First-principles data

r2SCAN+rVV10 run on VTiZrHfTe8 in Cm finished: density of states within about 0.4 eV of the Fermi level = 0.382 states/eV per atom, spin polarisation near the Fermi level = 38.21 %, largest spin moment on one atom = 1.778 μB
r²SCAN run on Pt8Ni in I4/mmm, (100) surface, 16.5 Å film (remark: doubtful) finished: work function = 5.22 eV
r²SCAN run on MoTi3Si4 in Pmmm, neutral molybdenum vacancy, 32-atom simulation cell finished: mean outward shift of the defect site's first shell of neighbours = -0.093 Å, largest shift of a host atom = 0.166 Å
HISS run on K2NiF6 in Fm-3m, (110) surface, 11.4 Å film finished: calculated band gap = 5.33 eV
GGA-PBEsol run on YLaSbO2 in I4mm, neutral antimony vacancy, 25-atom simulation cell, with respect to the elemental phases (remark: doubtful: the cell's symmetry or starting geometry may have kept it from a lower structure) finished: formation energy = 1.18 eV
PET-OMat-S (machine-learned potential) run on VNbO4 in Pbcn finished: lowest optical phonon at the zone centre (negative if imaginary) = 87.88 cm⁻¹
HSEsol run on Pt2Fe in I4/mmm finished: density of states within about 0.2 eV of the Fermi level = 0.411 states/eV per atom, spin polarisation near the Fermi level = -37.07 %, largest spin moment on one atom = 3.531 μB
HSE run on Cr4AlB6 in Cmmm, Ge substituting for Al, 1 in 4 (remark: doubtful: it includes the strain energy of another functional's geometry) finished: substitution energy = 1.80 eV
HSE12s run on ordered Ga0.6Al0.4As0.8Sb0.2 (010) in Cm, thickness t = 8.2 Å finished: ionization energy = 5.48 eV
r2SCAN+rVV10 run on NiCo2Si3 (10-10) in P-3m1, thickness t = 13.5 Å finished: surface energy = 1.57 J/m2
r²SCAN run on Ga2Zn3Ag2 (100) in C2/m, thickness t = 4.3 Å finished: work function = 4.28 eV
PET-MAD-S 1.6 (machine-learned potential) run on δ′-Ti2N finished: volume = 12.6 Å³/atom; vs measured: volume 12.58 Å³/atom (diffraction)